Calculated properties

| compound | space group | case | method | remark | result | observed |
|---|---|---|---|---|---|---|
| F4 Rb2 V1 | I4/mmm | - | HSE06 | - | lattice parameter a 4.189 Å; c-axis length 13.95 Å; ρ_calc 4.042 g/cm³; mean distance to the closest neighbouring atom 2.304 Å; shortest bond length from V to its first coordination sphere 2.090 Å; longest V bond length in the first coordination shell 2.094 Å | - |
| rhombohedral BN | - | +2% (0001) biaxial strain | r2SCAN+rVV10 | - | lattice parameter a 2.552 Å; c-axis length 9.688 Å; ρ_calc 2.262 g/cm³; mean distance to the closest neighbouring atom 1.473 Å; shortest bond length from B to its first coordination sphere 1.473 Å; longest B bond length in the first coordination shell 1.473 Å | unstrained BN (r-BN, R3m): a = 2.504, c = 10 Å (298 K, X-ray structural analysis); unstrained BN (rhombohedral, R3m): density = 2.25 g/cm³ |
| Ba2LuTaO6 | Fm-3m | - | HSE06 | doubtful: the cell's symmetry or starting geometry may have kept it from a lower structure | lattice parameter a 8.384 Å | a = 8.376 Å (diffraction) |
| FeB-type HfSi | - | at 7.5 GPa | r²SCAN | - | lattice parameter a 6.759 Å; unit-cell parameter b 3.717 Å; c-axis length 5.159 Å; ρ_calc 10.58 g/cm³; mean distance to the closest neighbouring atom 2.540 Å; shortest bond length from Si to its first coordination sphere 2.416 Å | HfSi (FeB type, Pnma) at ambient pressure: density = 10.27 g/cm³; HfSi (Pnma): a = 6.889, b = 3.772, c = 5.223 Å (diffraction, on the paper's own axes) |
| I1 P1 Te1 | P3m1 | - | r2SCAN+D3(BJ) | - | lattice parameter a 3.929 Å; c-axis length 6.665 Å; ρ_calc 5.321 g/cm³; mean distance to the closest neighbouring atom 2.785 Å; mean P–neighbor distance (6 nearest neighbors) 2.826 Å | - |
| As2 B5 P1 Sb2 | Imm2 | - | HSE06 | - | lattice parameter a 3.462 Å; unit-cell parameter b 3.463 Å; c-axis length 24.65 Å; ρ_calc 5.377 g/cm³; mean distance to the closest neighbouring atom 2.095 Å | - |
| Al1 In1 N4 Sc2 | Cm | - | r²SCAN | - | lattice parameter a 10.45 Å; unit-cell parameter b 3.146 Å; c-axis length 5.430 Å; ρ_calc 5.429 g/cm³; mean distance to the closest neighbouring atom 2.162 Å; conventional unit-cell parameter β 99.58 deg | - |
| Heusler HfPd₂Al | Fm3̄m | - | GGA-PBEsol | - | lattice parameter a 6.348 Å; ρ_calc 10.86 g/cm³; mean distance to the closest neighbouring atom 2.749 Å; shortest interatomic distance involving Pd 2.749 Å | a = 6.376 Å (L2_1 Heusler, polycrystal, powder XRD) |
| Ge1 La4 Ru4 Si3 | I4mm | at 1.5 GPa | r²SCAN | - | lattice parameter a 6.017 Å; c-axis length 14.11 Å; ρ_calc 7.259 g/cm³; mean distance to the closest neighbouring atom 2.646 Å; shortest bond length from La to its first coordination sphere 3.065 Å; longest La bond length in the first coordination shell 3.657 Å | - |
| Mo3 N4 W1 | P6̄m2 | - | r²SCAN | - | lattice parameter a 5.719 Å; c-axis length 2.858 Å; ρ_calc 10.83 g/cm³; mean distance to the closest neighbouring atom 2.159 Å; mean Mo–neighbor distance (6 nearest neighbors) 2.189 Å | - |
| BaPbLu4O8 | Amm2 | - | r²SCAN | - | lattice parameter a 11.22 Å; unit-cell parameter b 3.345 Å; c-axis length 11.00 Å; ρ_calc 9.435 g/cm³; mean distance to the closest neighbouring atom 2.253 Å; shortest bond length from Pb to its first coordination sphere 2.399 Å | - |
| Cd1 Mg1 O4 Zn2 | P4̄2m | - | r²SCAN | - | lattice parameter a 4.697 Å; c-axis length 4.645 Å; ρ_calc 5.370 g/cm³; mean distance to the closest neighbouring atom 2.003 Å | - |
| CrB-type NbB | - | -0.8% (001) biaxial strain | r²SCAN | - | lattice parameter a 3.272 Å; unit-cell parameter b 8.674 Å; c-axis length 3.180 Å; ρ_calc 7.633 g/cm³; mean distance to the closest neighbouring atom 2.146 Å; shortest bond length from B to its first coordination sphere 1.891 Å | NbB (Cmcm): a = 3.297, b = 8.722, c = 3.165 Å (on the paper's own axes); unstrained NbB (Cmcm): density = 7.5 g/cm³ (theoretical (X-ray) density) |
| GaAl4PSb4 | R3m | - | r²SCAN | - | lattice parameter a 4.264 Å; c-axis length 52.28 Å; ρ_calc 4.210 g/cm³; mean distance to the closest neighbouring atom 2.574 Å; shortest bond length from P to its first coordination sphere 2.379 Å; longest P bond length in the first coordination shell 2.545 Å | - |
| Ag1 Cu3 Ir1 | Cm | +2.4% (001) biaxial strain | r²SCAN | - | lattice parameter a 4.753 Å; unit-cell parameter b 2.745 Å; c-axis length 10.63 Å; ρ_calc 11.88 g/cm³; mean distance to the closest neighbouring atom 2.584 Å; shortest bond length from Ag to its first coordination sphere 2.715 Å | - |
| As1 Au1 Na2 | Cmcm | - | r²SCAN | - | lattice parameter a 8.791 Å; unit-cell parameter b 7.082 Å; c-axis length 5.772 Å; ρ_calc 5.876 g/cm³; mean distance to the closest neighbouring atom 2.744 Å | a = 8.871 Å (on the paper's own axes) |
| Br6 Ga2 Pb1 | R3 | - | HSE06+D3 | - | lattice parameter a 6.994 Å; c-axis length 22.75 Å; ρ_calc 4.269 g/cm³; mean distance to the closest neighbouring atom 2.472 Å; shortest bond length from Pb to its first coordination sphere 3.081 Å; longest Pb bond length in the first coordination shell 3.085 Å | - |
| HfZrCoNi | Amm2 | - | r²SCAN | - | lattice parameter a 4.059 Å; unit-cell parameter b 3.216 Å; c-axis length 9.806 Å; ρ_calc 10.05 g/cm³; mean distance to the closest neighbouring atom 2.635 Å; shortest bond length from Zr to its first coordination sphere 2.642 Å | - |
| Mo3 Se4 Te4 W1 | P3m1 | - | r2SCAN+D3(BJ) | - | lattice parameter a 3.410 Å; c-axis length 27.21 Å; ρ_calc 7.864 g/cm³; mean distance to the closest neighbouring atom 2.624 Å; shortest bond length from Se to its first coordination sphere 2.550 Å; longest Se bond length in the first coordination shell 2.554 Å | - |
| 1T-TiS₂ | P3̄m1 | - | r2SCAN+D3(BJ) | - | lattice parameter a 3.403 Å; c-axis length 5.699 Å; ρ_calc 3.253 g/cm³; mean distance to the closest neighbouring atom 2.415 Å; mean S–neighbor distance (3 nearest neighbors) 2.415 Å | a = 3.408, c = 5.701 Å (CdI2 type), density = 3.22 g/cm³ (293 K) |
| Ba3 Lu4 O9 | R3 | - | r²SCAN | - | lattice parameter a 5.999 Å; c-axis length 24.86 Å; ρ_calc 8.072 g/cm³; mean distance to the closest neighbouring atom 2.270 Å; shortest bond length from O to its first coordination sphere 2.161 Å; longest O bond length in the first coordination shell 2.355 Å | a = 6.03, c = 24.753 Å |
| Co4 Ge3 Si1 V4 | P4̄3m | at 8 GPa | HSE06 | - | lattice parameter a 5.353 Å; ρ_calc 7.423 g/cm³; mean distance to the closest neighbouring atom 2.308 Å; shortest bond length from Ge to its first coordination sphere 2.327 Å; longest Ge bond length in the first coordination shell 2.327 Å; relative volume variation -3.497 % | - |
| F6 Ga1 V1 | R3̄ | +2.25% (0001) biaxial strain | HSE06 | - | lattice parameter a 5.294 Å; ρ_calc 3.676 g/cm³; longest F bond length in the first coordination shell 1.940 Å | - |
| In1 Ta3 | P4/mmm | uniaxial strain ∥ [001]: +2.4% | r²SCAN | - | lattice parameter a 3.407 Å; c-axis length 6.505 Å; ρ_calc 14.46 g/cm³; mean distance to the closest neighbouring atom 2.868 Å; shortest bond length from In to its first coordination sphere 2.993 Å; longest In bond length in the first coordination shell 3.407 Å | - |
| ScTaO4 | P21/c | - | HSE06 | - | lattice parameter a 5.701 Å; unit-cell parameter b 4.771 Å; c-axis length 5.670 Å; ρ_calc 6.778 g/cm³; mean distance to the closest neighbouring atom 1.986 Å; conventional unit-cell parameter β 112.9 deg | - |
| Ge4 Mn1 Ti7 | C2/m | +0.8% (001) biaxial strain | GGA-PBEsol | - | lattice parameter a 5.119 Å; unit-cell parameter b 14.20 Å; c-axis length 5.073 Å; ρ_calc 6.155 g/cm³; mean distance to the closest neighbouring atom 2.557 Å; shortest bond length from Mn to its first coordination sphere 2.531 Å | - |
| Cr₂AlB₂ MAB phase | - | - | r²SCAN | - | lattice parameter a 2.907 Å; unit-cell parameter b 10.99 Å; c-axis length 2.911 Å; ρ_calc 5.449 g/cm³; mean distance to the closest neighbouring atom 2.013 Å; mean Al–neighbor distance (2 nearest neighbors) 2.254 Å | a = 2.939, b = 11.06, c = 2.971 Å (powder X-ray diffraction, on the paper's own axes) |
| antiperovskite Li₃TeH | - | - | r²SCAN | - | lattice parameter a 4.181 Å; ρ_calc 3.395 g/cm³; mean distance to the closest neighbouring atom 2.264 Å | a = 4.222 Å (cubic antiperovskite, 300 K, powder XRD) |
| Al3 As1 B1 P3 | Pmm2 | -0.5% (001) biaxial strain | r²SCAN | - | lattice parameter a 3.689 Å; unit-cell parameter b 7.477 Å; c-axis length 5.358 Å; ρ_calc 2.917 g/cm³; mean distance to the closest neighbouring atom 2.206 Å; shortest bond length from B to its first coordination sphere 2.012 Å | - |
| Ag2Te | Cmcm | - | r²SCAN | doubtful | lattice parameter a 4.706 Å | - |
| Ba4 Br1 I4 P1 | C2/m | +1.6% (100) biaxial strain | r²SCAN | - | lattice parameter a 21.43 Å; unit-cell parameter b 4.921 Å; c-axis length 9.422 Å; ρ_calc 4.059 g/cm³; mean distance to the closest neighbouring atom 3.364 Å; shortest bond length from I to its first coordination sphere 3.421 Å | - |
| Al5 As1 P4 | I4̄m2 | - | r²SCAN | - | lattice parameter a 3.900 Å; c-axis length 27.54 Å; ρ_calc 2.647 g/cm³; mean distance to the closest neighbouring atom 2.381 Å; shortest bond length from Al to its first coordination sphere 2.375 Å; longest Al bond length in the first coordination shell 2.432 Å | - |